Calculated properties

orthorhombic CSi3 in Imm2 by r²SCAN -> density of states N(E) averaged over approximately EF ± 0.2 eV 0.085 states/eV per atom
NaH in Fm-3m by HSE06@PBE -> calculated Eg 4.8 eV
rhombohedral AsBrTa in R3m, two-dimensional crystal, 1 layer by PBE+D3(BJ) -> mean nearest-neighbor separation 2.610 angstrom, height difference Δz between the highest and lowest atoms 3.458 angstrom, cell parameter a 3.454 angstrom
monoclinic HfS4Sn in Cm by HSE -> calculated Eg 1.9 eV
trigonal BiO3Y in P3m1, (11-20) surface plane, 7.5 Å film by GGA-PBEsol -> conduction band minimum below the vacuum level 1.8 eV
monoclinic Co3Cu2 in C2/m, (001) surface plane, 7.9 Å film by GGA-PBEsol -> specific surface energy 2.4 J m⁻²
monoclinic GeNiPdSi in P21/m, neutral Ge on the Pd site, 32-atom cell by GGA-PBEsol -> density of states N(E) averaged over approximately EF ± 0.4 eV 0.368 states/eV per atom
monoclinic ordered Al0.5Ga0.5Cl3 in C2, two-dimensional crystal, 1 layer by PBE+D4 -> conduction band minimum below the vacuum level 4.1 eV
beta-MoTe2, two-dimensional crystal, 1 layer by rev-vdW-DF2 -> formation energy per atom -0.2 eV/atom
tetragonal Si2W in I4/mmm, (001) surface plane, 11.7 Å film by PW91 -> workfunction 4.5 eV; vs expt.: Si2W (I4/mmm): work function 4.7 eV (approximate mid-value of reported values)
monoclinic AlGa2Zn in Cm by GGA-PBE -> atomic volume 19 A^3/atom
FePt2Ni in P4/mmm, (110) surface, 3.8 Å film by GGA-PBE -> workfunction 5.1 eV
perovskite BaZrS3 in Pnma, neutral Zr vacancy, 40-atom cell by HSE06@PBE -> calculated largest spacing between adjacent energy levels near the Fermi level 1.865 eV, calculated E_gap (HOMO-LUMO) 1.865 eV; vs expt.: undoped BaZrS3 (distorted perovskite, Pnma): band gap 1.81 eV (ceramic, 300 K, photoluminescence)
Ge-IV, (110) surface plane, 7.4 Å film, hydrogen-capped by GGA-PBEsol -> surface energy referenced to the bulk and molecular H2 0.415 J m⁻²
InGaSSe in R3m, sheet, 3 layers by optB86b-vdW -> calculated lowest direct bandgap 0.831 eV
rock-salt BaSe in Fm-3m, (001) surface, 16.4 Å film by WC -> ionization potential (IP) 4.3 eV; vs expt.: BaSe (cubic, Fm-3m): ionisation energy 4.7 eV (298 K, photoelectric threshold)
TiMo in C2/m, (110) surface, 6.9 Å film by DFT-LDA -> workfunction 4.0 eV
C54 Si2Ti, (001) surface plane, 4.2 Å film by GGA-PBEsol -> density of states N(E) averaged over approximately EF ± 0.2 eV 0.799 states/eV per atom
triclinic ordered Sn0.25Ge0.125Si0.625 in P1 by PET-OMAD-S (machine-learned potential) -> G_VRH 35.26 GPa, E_VRH 90.13 GPa, highest phonon frequency at q = 0 for the cell used in the calculation 478.3 cm^-1, alloy formation enthalpy from the Cm parent compounds Sn3Si5 and Ge3Si5 19.54 meV/atom, isotropic Poisson ratio (VRH) 0.278, theoretical Vickers hardness (Hv, empirical model) 5.324 GPa
trigonal S2Se4Sn2Ti in P3m1, substitutional Nb impurity at the Sn site (next to 6 S), 12.5% Nb by PBE+D3(BJ) -> cell parameter a 3.670 angstrom, c-axis lattice parameter 17.61 angstrom, average distance from the dopant site to its 6 nearest neighbors 2.491 angstrom, relative variation of the volume per atom -0.478 %
Ga2AlAs3 in I-4m2, (100) surface, 8.1 Å film by PET-MAD-S 1.6 (machine-learned potential) -> specific surface energy 0.7 J m⁻²
CTa, (001)-oriented film, about 11 Å thick, with Hf for the outermost Ta by revPBE -> density of states N(E) averaged over approximately EF ± 0.2 eV 0.312 states/eV per atom
rhombohedral O6PbRe2 in R-3m, substitutional In impurity at the Re site, 1 in 6 by GGA-PBE (remark: doubtful) -> energy of substitution 0.0 eV
rock-salt NbC in Fm-3m, (001) surface, 9.0 Å film by DFT-LDA -> density of states N(E) averaged over approximately EF ± 0.2 eV 0.415 states/eV per atom